Benchmark for Cs5Cu3I2Cl6 (Cmcm)

Volume: calculated: r2SCAN+rVV10 32.45 Å³/atom | lab: 33.86 Å³/atom (300 K, diffraction)
Band gap: calculated: r2SCAN+rVV10 2.65 eV; HSE 3.82 eV | lab: 3.74 eV (optical gap, orthorhombic, 1D chain structure, single crystal, optical measurement)